DFT results

orthorhombic BInLi2S4 (space group Ama2) was studied in DFT-PBEsol, where its density equals 3.008 g/cm³, its mean distance to the nearest neighbour equals 2.104 Å, its lattice constant a equals 7.843 Å, its lattice constant b equals 7.897 Å and its lattice constant c equals 9.546 Å.

tetragonal As2Cd (space group I4_122) was studied in sX-LDA, where its calculated smallest direct gap equals 1.151 eV and its median energy of the optical transitions equals 3.311 eV.

rhombohedral AlF6Tl (space group R-3) was studied in WC (remark: doubtful: it includes the strain energy of another functional's geometry), where its formation energy equals -2.62 eV/atom.

Within DFT-PBEsol, WFe2Ni (space group P4/mmm) (+0.8% biaxial strain in the (001) plane) is found to have a lattice constant a of 3.638 Å, a lattice constant c of 3.480 Å, a density of 12.77 g/cm³, a mean distance to the nearest neighbour of 2.517 Å, a shortest distance from Fe to its first shell of neighbours of 2.517 Å and a longest distance from Fe to its first shell of neighbours of 2.572 Å.

rhombohedral Cu2Pt3 (space group R-3m) was studied in DFT-r2SCAN, where its lattice constant a equals 2.721 Å, its lattice constant c equals 32.67 Å, its density equals 16.94 g/cm³, its mean distance to the nearest neighbour equals 2.630 Å, its shortest distance from Cu to its first shell of neighbours equals 2.626 Å and its longest distance from Cu to its first shell of neighbours equals 2.721 Å.

rhombohedral Cd3MgS2Se2 (space group R-3m) was studied in SevenNet-l3i5 (machine-learned potential), where its elastic constant C44 equals 25.94 GPa, its Poisson's ratio (Hill average) equals 0.322, its longitudinal speed of sound in a polycrystal equals 4.326 km/s, its transverse speed of sound in a polycrystal equals 2.216 km/s and its elastic Debye temperature equals 265.4 K.

Within optPBE-vdW, monoclinic GeSSe3Sn (space group P2_1/m) ((100) biaxial strain, ε∥ = +4.5%, ε⊥ = 0) is found to have an energy relative to the unstrained cell of 36.87 meV/atom and a mean in-plane stress, positive in tension of 4.719 GPa.

Within DFT-r2SCAN, hexagonal CaOSZn (space group P6_3mc) is found to have a formation energy of -2.10 eV/atom.

cubic C2N4Si (space group Pn-3m) ((001) biaxial strain, ε = +1%) was studied in DFT-r2SCAN, where its volume equals 20.9 Å³/atom.

r-BN (space group R3m) was studied in DFT-HSE06, where its calculated smallest direct gap equals 6.114 eV and its hole mass (harmonic mean over directions) equals 0.881 m_e. In experiments on BN (hexagonal (h-BN), P63/mmc), the smallest direct gap is 6.4 eV (film, 300 K, photocurrent spectroscopy).

Hg2MgSTe2 (space group I-4m2) (+1% biaxial strain in the (110) plane, other dimensions held) was studied in DFT-r2SCAN, where its energy relative to the unstrained cell equals 1.725 meV/atom and its mean in-plane stress, positive in tension equals 0.880 GPa.

MnAl6Ge2 (space group P-62m) (on the lattice of MnAl6Sn2) was studied in DFT-r2SCAN, where its density of states within about 0.2 eV of the Fermi level equals 0.344 states/eV per atom, its spin polarisation near the Fermi level equals -12.30 % and its largest spin moment on one atom equals 1.898 μB.

monoclinic Ag2Co3Cu2 (space group Cm) was studied in EAM (force field), where its lowest optical phonon at the zone centre (negative if imaginary) equals 80.77 cm⁻¹.

La2YSnSb (space group Pmc21) was studied in PET-MAD-S 1.6 (machine-learned potential), where its lowest optical phonon at the zone centre (negative if imaginary) equals 52.08 cm⁻¹.

Within r²SCAN+SOC, cubic GeIrTa (space group P-43m) is found to have a formation energy of -0.39 eV/atom.

Within rigid-ion Morse (force field), ZnZrO3 (space group R3c) is found to have a lowest optical phonon at the zone centre (negative if imaginary) of 120.4 cm⁻¹.